DFT results

At the PBEsol+D3 level, GeBr3 in R-3, #148 shows a volume of 31.8 Å³ per atom.
According to r2SCAN+D3(BJ), C8H12N4 in P-1 (at 0.5 GPa) (remark: without LO-TO splitting) has a highest zone-center phonon of 3165 cm⁻¹.
At the HSE level, Mg3Cu2Cd2P4 in P-3m1 (on the lattice of Mg3Cu2Zn2P4) shows a density of states within about 0.4 eV of the Fermi level of 0.037 states/eV per atom.
At the TPSS level, VRh3 in Pm-3m (+1.6% biaxial strain in the (111) plane) shows a volume of 13.8 Å³ per atom. Measurements on unstrained VRh3 (Pm-3m) find a volume of 13.55 Å³/atom (diffraction).
At the r²SCAN level, WSi in P2_13, #198 shows a density of 12.24 g/cm³, a mean distance to the nearest neighbour of 2.433 Å, a lattice constant a of 4.862 Å and a mean distance from the W site to its 13 nearest neighbours of 2.782 Å.
At the r²SCAN level, full-Heusler MnCo2Sn ((111) biaxial strain, ε = +1%) shows a volume of 13.4 Å³ per atom. In experiments on unstrained MnCo2Sn (Fm-3m), the volume is 13.57 Å³/atom (diffraction).
According to r²SCAN, YLuSb in P4/nmm has a density of states within about 0.2 eV of the Fermi level of 0.705 states/eV per atom.
According to MACE-MPA-0 (machine-learned potential), Sc2FeSn4Ge2 in I4/mmm, #139 has an elastic constant C44 of 0.42 GPa, a Poisson's ratio (Hill average) of 0.447, a longitudinal speed of sound in a polycrystal of 3.406 km/s, a transverse speed of sound in a polycrystal of 1.052 km/s and an elastic Debye temperature of 127.9 K.
According to PET-OMat-S (machine-learned potential), LiMgFeO3 in Imm2 (-1.5% uniaxial strain along [001]) has an energy relative to the unstrained cell of 1.415 meV/atom and a uniaxial stress, positive in tension of -3.177 GPa.
According to HSE, Li2SiTe3 in P31m has a calculated band gap of 0.56 eV.
According to MACE-MPA-0 (machine-learned potential), SrRuFeO6 in P-31m (remark: not the ground state) has a volume of 14.0 Å³ per atom.
According to PBEsol+SOC, Hf2FeCo6 in C2/m, #12 has a magnetic moment of 0.86 μB per atom.